PET-MAD-S 1.6 (machine-learned potential) run on rutile tin(IV) oxide [P42/mnm, no. 136], (001)-plane biaxial strain: +1.5% finished: volume = 12.3 Å^3/atom; vs measured: unstrained SnO2 (P42/mnm): volume = 11.92 Å³/atom (diffraction)